Computed values

Q: What does HSE06@PBE give for sodium hexafluorophosphate (NaPF6) (Fm-3m)?
A: The theoretical band gap is 9.81 eV.

Q: What does PBEsol give for smithsonite (zinc carbonate) (P = 2.5 GPa)?
A: The incompressibility is 144 GPa.
Measurements on ZnCO3 (R-3c) at ambient pressure find a bulk modulus of 124 GPa (compression equation of state).